Simulation summary

In the lab, CoAl (Pm-3m) shows a density of 6.1 g/cm³. We ran DFT-PBE on cobalt monoaluminide (No. 74) and found that its density is 5.870 g/cc, its ⟨d_NN⟩ is 2.463 Å, its unit cell dimension a is 5.155 Å, its length of lattice vector b is 7.658 Å and its lattice parameter c is 4.925 Å.

When NbMoS4 (P2/m) is calculated with PBE+D3(BJ), the density is 4.894 g/cc, the ⟨d_NN⟩ is 2.431 Å, the unit cell dimension a is 5.588 Å, the length of lattice vector b is 3.231 Å, the lattice parameter c is 6.254 Å and the conventional unit cell angle β is 107.6 deg.

When ScMg2 (I41/amd) is calculated with DFT-PBE, the density is 2.253 g/cc, the ⟨d_NN⟩ is 3.072 Å, the unit cell dimension a is 4.915 Å, the lattice parameter c is 22.84 Å and the average Mg-site bond length (12 nearest neighbors) is 3.225 Å.

We ran DFT (r2SCAN) on Au3Pb (No. 59) and found that its density is 15.57 g/cc, its ⟨d_NN⟩ is 2.879 Å, its unit cell dimension a is 4.596 Å, its length of lattice vector b is 5.744 Å, its lattice parameter c is 6.450 Å and its average Pb-site bond length (12 nearest neighbors) is 3.279 Å.

In experiments on In2O (phase not stated), the density is 6.99 g/cm³. We ran DFT-PBEsol on In2O (Pn-3m) (remark: doubtful) and found that its density is 6.418 g/cc.

Experiment gives SiC (α (hexagonal), P63mc) a density of 3.21 g/cm³. We ran DFT (r2SCAN) on carborundum (No. 194) and found that its density is 4.008 g/cc, its ⟨d_NN⟩ is 2.025 Å, its unit cell dimension a is 2.857 Å, its lattice parameter c is 4.700 Å and its minimum Si–neighbor distance d_min is 2.025 Å.

When Hf2VN3 (No. 71) (alternating spin-up and spin-down (001) planes) is calculated with DFT-PBEsol, the density is 11.74 g/cc and the ⟨d_NN⟩ is 2.174 Å.

When CdHgZn2S4 (P1) (P1 order with 58% unlike pairs) is calculated with DFT-PBEsol, the density is 5.394 g/cc, the ⟨d_NN⟩ is 2.374 Å, the unit cell dimension a is 6.881 Å, the length of lattice vector b is 7.917 Å and the lattice parameter c is 7.918 Å.

We ran rev-vdW-DF2 on Cu2SnSiO4 (No. 8) and found that its density is 4.598 g/cc, its ⟨d_NN⟩ is 1.896 Å, its unit cell dimension a is 5.477 Å, its length of lattice vector b is 5.391 Å, its lattice parameter c is 8.264 Å and its conventional unit cell angle β is 90.09 deg.

When Cs2Ba2Cl3I3 (No. 47) is calculated with DFT-PBE, the density is 3.192 g/cc, the ⟨d_NN⟩ is 3.411 Å, the unit cell dimension a is 5.979 Å, the length of lattice vector b is 6.506 Å, the lattice parameter c is 13.74 Å and the average Ba-site bond length (6 nearest neighbors) is 3.226 Å.

When SbNiO3 (R-3c) is calculated with DFT-PBEsol, the density is 7.213 g/cc, the ⟨d_NN⟩ is 1.991 Å, the unit cell dimension a is 5.393 Å, the lattice parameter c is 12.53 Å and the average Sb-site bond length (9 nearest neighbors) is 2.501 Å.

When InAl2BP4 (No. 156) is calculated with DFT-PBE, the density is 3.171 g/cc, the ⟨d_NN⟩ is 2.268 Å, the unit cell dimension a is 3.792 Å, the lattice parameter c is 12.77 Å and the average distance from the P site to its first coordination shell is 2.333 Å.

Experimentally, Co (Fm-3m) has a density of 8.75 g/cm³ (β, fcc, 298 K) and a = 3.554 Å (fcc, powder, in Co-W compact annealed at 800 C, X-ray diffraction). We ran DFT-PBEsol on Co (Fm-3m) and found that its density is 9.440 g/cc, its ⟨d_NN⟩ is 2.447 Å, its unit cell dimension a is 3.461 Å and its average Co-site bond length (12 nearest neighbors) is 2.447 Å.

When FeSi (P213) is measured, the density is 6.1 g/cm³ (300 K). We ran DFT-PBEsol on FeSi (Fm-3m) (remark: not the ground state) and found that its density is 5.563 g/cc, its ⟨d_NN⟩ is 2.322 Å, its unit cell dimension a is 4.645 Å and its minimum Fe–neighbor distance d_min is 2.322 Å.

In the lab, SrHfO3 (orthorhombic perovskite, Pnma) shows a density of 7.6 g/cm³. We ran DFT-PBE on SrHfO3 (Amm2) and found that its density is 7.254 g/cc, its ⟨d_NN⟩ is 2.202 Å, its unit cell dimension a is 4.154 Å, its length of lattice vector b is 5.873 Å, its lattice parameter c is 5.894 Å and its average Hf-site bond length (6 nearest neighbors) is 2.080 Å.

We ran DFT-PBE on MnFePd6 (No. 123) and found that its density is 10.47 g/cc, its ⟨d_NN⟩ is 2.743 Å, its unit cell dimension a is 5.515 Å, its lattice parameter c is 3.907 Å and its average Pd-site bond length (12 nearest neighbors) is 2.759 Å.

When HfVO4 (No. 119) (alternating spin-up and spin-down (101) planes) is calculated with DFT-PBEsol, the density is 6.544 g/cc and the ⟨d_NN⟩ is 1.892 Å.

We ran DFT-PBEsol on CdCuB4H16 (No. 35) and found that its density is 2.217 g/cc, its ⟨d_NN⟩ is 1.291 Å, its unit cell dimension a is 7.553 Å, its length of lattice vector b is 8.043 Å, its lattice parameter c is 5.803 Å and its average Cu-site bond length (12 nearest neighbors) is 2.117 Å.

We ran DFT-PBE on ZrVC2 (No. 166) and found that its density is 6.308 g/cc, its ⟨d_NN⟩ is 2.186 Å, its unit cell dimension a is 3.144 Å and its average Zr-site bond length (6 nearest neighbors) is 2.296 Å.

We ran DFT (r2SCAN) on K2GeBr6 (No. 128) and found that its density is 3.726 g/cc, its ⟨d_NN⟩ is 2.706 Å, its unit cell dimension a is 7.200 Å, its lattice parameter c is 10.84 Å and its average Ge-site bond length (6 nearest neighbors) is 2.496 Å.

Measurements on unstrained RbMnF3 (Pm-3m) find a density of 4.31 g/cm³. We ran DFT-PBEsol on perovskite RbMnF3 (Pm-3m) (-1% biaxial strain in the (001) plane) and found that its density is 4.458 g/cc, its ⟨d_NN⟩ is 2.262 Å, its minimum distance from Rb to its nearest neighbors is 2.944 Å, its distance from Rb to its farthest first-shell neighbor is 2.972 Å and its out-of-plane strain ε_⊥ for the (001) orientation is 0.841 %.

When TiSiC2 (No. 186) is calculated with DFT-PBEsol, the density is 3.583 g/cc, the ⟨d_NN⟩ is 1.929 Å, the unit cell dimension a is 3.170 Å, the lattice parameter c is 10.65 Å and the average Ti-site bond length (4 nearest neighbors) is 2.010 Å.

We ran DFT (r2SCAN) on Hg6S2Se3Te (No. 156) and found that its density is 7.671 g/cc, its ⟨d_NN⟩ is 2.640 Å, its unit cell dimension a is 4.362 Å, its lattice parameter c is 21.44 Å and its average Hg-site bond length (4 nearest neighbors) is 2.677 Å.

In experiments on LiGaAs2O7 (C2), a = 6.638, b = 8.181, c = 4.696 Å (single crystal, 293 K, single-crystal X-ray diffraction, on the paper's own axes). In experiments on LiGaAs2O7 (monoclinic), the density is 4.543 g/cm³ (X-ray density from lattice parameters). We ran DFT-PBE on LiGaAs2O7 (No. 5) and found that its density is 4.307 g/cc, its ⟨d_NN⟩ is 1.763 Å, its unit cell dimension a is 6.752 Å, its length of lattice vector b is 8.345 Å, its lattice parameter c is 4.780 Å and its conventional unit cell angle β is 104.2 deg.

We ran DFT-PBEsol on TiTaNb2N4 (No. 156) and found that its density is 9.610 g/cc, its ⟨d_NN⟩ is 2.164 Å, its unit cell dimension a is 2.946 Å, its lattice parameter c is 10.82 Å and its average Ti-site bond length (6 nearest neighbors) is 2.144 Å.

We ran DFT (r2SCAN) on Ru2PdNiSi8 (P2/m) and found that its density is 5.592 g/cc, its ⟨d_NN⟩ is 2.379 Å, its unit cell dimension a is 6.937 Å, its length of lattice vector b is 3.874 Å, its lattice parameter c is 7.016 Å and its conventional unit cell angle β is 111.2 deg.

We ran DFT-PBE on Cs2Zn3N2Se (No. 191) and found that its density is 3.820 g/cc, its ⟨d_NN⟩ is 2.490 Å, its unit cell dimension a is 6.335 Å, its lattice parameter c is 7.115 Å and its average Se-site bond length (6 nearest neighbors) is 3.658 Å.

We ran DFT-PBEsol on Fe2Ni (No. 164) and found that its density is 8.592 g/cc, its ⟨d_NN⟩ is 2.481 Å, its unit cell dimension a is 2.482 Å, its lattice parameter c is 6.174 Å and its minimum Ni–neighbor distance d_min is 2.481 Å.

When ScNiZn2 (No. 225) is calculated with DFT-PBEsol, the density is 6.874 g/cc, the ⟨d_NN⟩ is 2.639 Å, the unit cell dimension a is 6.096 Å and the average Sc-site bond length (8 nearest neighbors) is 2.639 Å.

We ran PBE+D3(BJ) on AlB3As4 (No. 44) and found that its density is 3.869 g/cc, its ⟨d_NN⟩ is 2.007 Å, its unit cell dimension a is 3.508 Å, its length of lattice vector b is 14.03 Å, its lattice parameter c is 6.264 Å and its average distance from the As site to its first coordination shell is 2.010 Å.

When Li2Lu (No. 227) is calculated with DFT-PBEsol, the density is 4.817 g/cc, the ⟨d_NN⟩ is 3.008 Å, the unit cell dimension a is 8.046 Å and the average Lu-site bond length (16 nearest neighbors) is 3.373 Å.

When HoOs2Ge2 (No. 139) is calculated with DFT-PBEsol, the density is 13.13 g/cc, the ⟨d_NN⟩ is 2.591 Å, the unit cell dimension a is 4.184 Å, the lattice parameter c is 9.981 Å and the average Ge-site bond length (5 nearest neighbors) is 2.448 Å.